DFT results

Calculations on trigonal Ti30Nb6WN39 (P-31m, #162) with r²SCAN yield a bulk modulus of 286 GPa.

Calculations on hexagonal DyRhIn (P-62m, #189) with r²SCAN yield a volume of 20.9 Å³/atom. As measured, it has a volume of 20.84 Å³/atom (diffraction).

With r²SCAN, we obtain for rhombohedral Ba3Ru2O9 (R-3c, #167) a volume of 14.4 Å³/atom.

Calculations on trigonal Cd2Al2S5 (P-3m1, #164) with r²SCAN yield a density of 3.75 g/cm³, an energy above competing phases of 92 meV/atom and a cohesive energy of 3.67 eV/atom.